Calculated properties

Formula & Space group & Case & Functional & Remark & Result & measured \\
\hline
Sc$_4$GeAsTe$_2$ & No. 10 & - & PET-OMat-S (machine-learned potential) & - & volume 23 Å³/atom & - \\
MnNi5Ga6 & Immm & -2% biaxial strain in the (001) plane & DFT-r2SCAN & not the ground state; doubtful: it relaxed to a cell whose proportions differ from the given one's by over 8% & net magnetic moment 0.3 μB/atom & - \\
BiInTe3 & R3m & - & MS-PBEl & - & formation energy 0.0 eV/atom & - \\
FeGe$_2$ & No. 123 & no spin & DFT-HSE06 & - & calculated band gap 0.0 eV & FeGe2 (I4/mcm): band gap 0 eV (metallic, no gap) \\
HgInLaS₃ & No. 63 & - & DFT-r2SCAN & - & elastic Debye temperature 169.1 K & - \\
C$_2$H$_6$Hg & No. 14 & at 1 GPa & r2SCAN+rVV10 & - & hole mass (harmonic mean over directions) 1.672 m_e & - \\
kesterite-type CZGS & - & - & DFT-r2SCAN & - & mean electron effective mass 0.18 m_e & - \\
FeTlAl & No. 107 & - & DFT (LDA) & - & net magnetic moment 0.0 μB/atom & - \\
Li$_2$TeCl$_6$ & No. 163 & - & DFT (LDA) & - & energy relative to the P-31m order with 67% unlike pairs -0.711 meV/atom & - \\
Nb2CoSb & P21/m & - & DFT-HSE06 & doubtful & lowest optical phonon at the zone centre (negative if imaginary) 84.35 cm⁻¹ & - \\
B-V$_2$O$_5$ & - & - & sX-LDA & - & calculated smallest direct gap 2.643 eV & V2O5 (Pmmn): smallest direct gap 2.3 eV (powder, diffuse reflectance) \\
GdC$_2$ & No. 15 & - & DFT-r2SCAN & - & density of states within about 0.2 eV of the Fermi level 0.280 states/eV per atom; spin polarisation near the Fermi level -9.30 %; shear modulus (Hill average) 45.16 GPa; Young's modulus (Hill average) 117.5 GPa; largest spin moment on one atom 6.951 μB; Poisson's ratio (Hill average) 0.300 & - \\
B5AlN4P2 & R3 & - & SCAN & doubtful: it includes the strain energy of another functional's geometry & formation energy -0.7 eV/atom & - \\
TaRuFeIn & No. 216 & - & DFT-r2SCAN & - & longitudinal speed of sound in a polycrystal 5.565 km/s; transverse speed of sound in a polycrystal 3.091 km/s; elastic Debye temperature 415.2 K & - \\
Ta$_2$MoCo$_8$Ni & No. 156 & - & SOGGA & - & density of states within about 0.4 eV of the Fermi level 1.417 states/eV per atom; spin polarisation near the Fermi level -22.47 %; largest spin moment on one atom 1.379 μB & - \\
CaLaAuSSe2 & Cmcm & at 8 GPa & DFT-r2SCAN & - & hole mass (harmonic mean over directions) 0.780 m_e & - \\